## L21 Co2FeAl
DFT (LDA) results
density of states within about 0.4 eV of the Fermi level: 0.633 states/eV per atom
spin polarisation near the Fermi level: -31.08 %
largest spin moment on one atom: 2.628 μB
magnetocrystalline anisotropy (positive for an easy axis): 0.000 meV/atom
magnetocrystalline anisotropy per volume (positive for an easy axis): 0.000 MJ/m³
orbital moment of the most magnetic element: 0.052 μB
observed: CoFe0.5Al0.5 (Pm-3m): ordered moment = 2.68 μB (film, 10 nm, for Fe, 300 K, XMCD sum rules)

## BaAg2 (space group P6/mmm)
DFT-PBEsol results
density of states within about 0.4 eV of the Fermi level: 0.440 states/eV per atom

## PtAg3 (space group Pm-3m)
DFT-PBEsol results
density of states within about 0.4 eV of the Fermi level: 0.324 states/eV per atom

## HfVNi2Ge2 (space group Pmm2), (1+1) SL
OFR2 results
density of states within about 0.4 eV of the Fermi level: 0.767 states/eV per atom
spin polarisation near the Fermi level: 23.52 %
largest spin moment on one atom: 1.599 μB

## YSn (space group Cmcm)
vdW-DF-C09 results
density of states within about 0.4 eV of the Fermi level: 0.564 states/eV per atom

## HfScGa4 (space group Pmma), (2+2) SL
TM results
density of states within about 0.4 eV of the Fermi level: 0.326 states/eV per atom

## MgIrZn (space group Amm2)
MGGAC results
density of states within about 0.4 eV of the Fermi level: 0.257 states/eV per atom

## Ca2HfTiSb4 (space group P2/m), (1+1) SL
SCAN results
density of states within about 0.4 eV of the Fermi level: 0.336 states/eV per atom